CuC2N2S2 in C2/m was studied in rVV10, where its mean atomic volume equals 17.0 Å³/atom. In the lab, CuC2N2S2 (P-1) shows a volume of 17.25 Å³/atom (300 K, diffraction).